DFT results

formula & space group & case & method & remark & result & lab value \\
\hline
ordered HgS$_{0.5}$Te$_{0.5}$ & No. 160 & - & Stillinger-Weber (force field) & - & average volume per atom 29.0 Å³ per atom & - \\
Sr$_{2}$CP$_{2}$Cl$_{2}$ & No. 12 & ε$_{biax}$ = -3% in the (001) plane & PBE0@PBE & - & calculated E$_{g}$ (direct) 3.039 eV & - \\
ordered In$_{0.5}$Ga$_{0.5}$AlO$_{3}$ & No. 146 & +2% biaxial (0001) strain at constant perpendicular cell length & DFT (LDA) & - & calculated band gap 2.37 eV & - \\
alpha-germanium monotelluride & No. 160 & ε$_{biax}$ = +1.6% in the (11$\bar{2}$0) plane & CHGNet 0.3.0 (machine-learned potential) & doubtful; without LO-TO splitting & highest phonon wavenumber at q = 0 (without LO–TO splitting) 56 1/cm & unstrained GeTe (rhombohedral, R3m): highest zone-centre phonon 122 cm⁻¹ (A1 mode, Raman) \\
PVO$_{4}$ & No. 65 & ε$_{biax}$ = -1.2% in the (001) plane & DFT-PBEsol & - & cell parameter a 6.090 Å; lattice parameter b 6.189 Å; c 2.686 Å; D$_{calc}$ 4.786 g/cm^3; avg. NN distance r$_{NN}$ 1.731 Å; shortest center-to-vertex distance in the O coordination polyhedron 1.643 Å & - \\
InAuSb$_{2}$ & No. 160 & - & PET-OMat-S (machine-learned potential) & - & elastic stiffness coefficient c$_{44}$ 3.56 GPa; Poisson's ratio (Voigt–Reuss–Hill average) 0.426; aggregate compressional wave velocity V$_{P}$ 2.736 km s⁻¹; transverse sound velocity v$_{t}$ of the polycrystalline aggregate 0.980 km s⁻¹; Debye temperature from elastic constants 103.4 K & - \\
ordered Mg$_{1.5}$Zn$_{0.5}$SnO$_{4}$ & No. 166 & under uniaxial strain of +1.6% in the [0001] direction & DFT-PBEsol & - & conduction-band effective mass 0.24 m0 & - \\
HfZr3Se8 & C2/m & - & DFT-PBEsol & - & average volume per atom 21.1 Å³ per atom & - \\
YCd3 & Fm-3m & - & DFT-PBEsol & - & cell parameter a 7.047 Å; D$_{calc}$ 8.088 g/cm^3; avg. NN distance r$_{NN}$ 3.052 Å & a = 7.412 Å (diffraction) \\
VPtSe4 & P-3m1 & - & PBE+D3(BJ) & - & cell parameter a 3.616 Å; c 10.61 Å; D$_{calc}$ 7.765 g/cm^3; avg. NN distance r$_{NN}$ 2.513 Å & - \\
ordered Cd$_{0.5}$Zn$_{0.5}$O & No. 115 & ε$_{biax}$ = +2.4% in the (001) plane & DFT-PBEsol & without LO-TO splitting & highest phonon wavenumber at q = 0 (without LO–TO splitting) 474 1/cm & - \\
cadmium indium selenide & No. 39 & - & DFT-PBEsol & - & D$_{calc}$ 5.563 g/cm^3; avg. NN distance r$_{NN}$ 2.588 Å; cell parameter a 8.260 Å; lattice parameter b 8.239 Å; c 11.54 Å; avg. NN distance at the Cd site (4 neighbors) 2.642 Å & CdIn2Se4 (P-42m): density 5.54 g/cm³ (direct experimental density, not x-ray) \\
TaMo$_{5}$ & No. 10 & - & DFT-PBEsol & - & avg. NN distance at the Ta site (8 neighbors) 2.748 Å & - \\
aluminium tantalate & No. 115 & - & DFT-PBEsol & - & formation energy from the elements -2.84 eV/atom & - \\
Gd2Co7-type La$_{2}$Ni$_{7}$ & - & - & PET-MAD-S 1.6 (machine-learned potential) & - & average volume per atom 14.6 Å³ per atom & La2Ni7 (P63/mmc): volume 15.21 Å³/atom (diffraction) \\
Pb$_{2}$FeNbO$_{6}$ & No. 123 & under uniaxial strain of -0.8% in the [001] direction & PET-OMat-S (machine-learned potential) & - & strain energy per atom 0.529 meV atom⁻¹; axial stress under uniaxial loading (tensile positive) -1.546 GPa & - \\
ordered Ta$_{0.6}$Nb$_{0.4}$C & No. 12 & under uniaxial strain of +1% in the [010] direction & DFT-r2SCAN & - & average volume per atom 11.3 Å³ per atom & - \\
1T-chromium disulfide & - & - & optB88-vdW & - & magnetization M 0.69 μB/atom & - \\
YScIn2N4 & P2/m & - & DFT-PBEsol & - & cell parameter a 5.590 Å; lattice parameter b 3.328 Å; c 5.760 Å; D$_{calc}$ 6.922 g/cm^3; avg. NN distance r$_{NN}$ 2.300 Å; conventional-cell β 110.1 degrees & - \\
K3SbBi2O9 & P4/mmm & - & DFT-PBE & doubtful & average DOS within approximately ±0.4 eV of the Fermi level 0.220 states/eV per atom & - \\
NbRu2Al & P4/mmm & +2.4% uniaxial strain along [100] & MACE-MPA-0 (machine-learned potential) & - & strain energy per atom 7.982 meV atom⁻¹; axial stress under uniaxial loading (tensile positive) 6.891 GPa & - \\
Rb$_{5}$CuSe$_{3}$ & No. 189 & - & DFT-PBEsol & doubtful & directionally averaged hole effective mass (harmonic mean) 2.719 m0 & - \\
fluorite-type Al$_{2}$Cu & - & initially in the Fm-3m phase & AM05 & - & formation energy from the elements -0.13 eV/atom & Al2Cu (θ, I4/mcm): formation enthalpy -40.2 kJ/mol \\
Ga$_{6}$AlN$_{7}$ & No. 12 & ε$_{biax}$ = -0.5% in the (100) plane & HSE06@PBE & - & calculated band gap 1.82 eV & - \\
TiWAl$_{2}$ & No. 47 & - & PET-OMat-S (machine-learned potential) & - & formation energy from the elements -0.21 eV/atom & - \\
ordered W$_{0.5}$Mo$_{0.5}$O$_{3}$ & - & two-dimensional structure, ε = +1.5% along the shortest lattice translation, zero transverse strain & DFT-HSE06 & - & calculated E$_{g}$ (direct) 3.444 eV & - \\
LaCuS2 & P21/c & - & DFT-PBEsol & - & conduction-band effective mass 0.46 m0 & - \\
ordered MoSe$_{1.5}$Te$_{0.5}$ & No. 156 & ε$_{biax}$ = -1.2% in the (0001) plane & PBE+D2 & - & calculated band gap 0.59 eV & MoSe1.5Te0.5 (alloy, P63/mmc): optical gap 1.42 eV (1 layer, photoluminescence peak) \\
indium vanadate & No. 65 & - & HSEsol & - & calculated E$_{g}$ (direct) 1.990 eV & - \\
ReMo$_{3}$Te$_{8}$ & No. 44 & - & DFT-PBE & doubtful: it includes the strain energy of another functional's geometry & formation energy from the elements -0.11 eV/atom & - \\
ordered Mg$_{0.125}$Cd$_{0.25}$Zn$_{0.625}$Te & No. 156 & - & SevenNet-0 (machine-learned potential) & without LO-TO splitting & highest phonon wavenumber at q = 0 (without LO–TO splitting) 262 1/cm & - \\
KNa4MnO4 & Pmn21 & - & DFT-r2SCAN & - & largest on-site spin moment 3.580 Bohr magnetons & - \\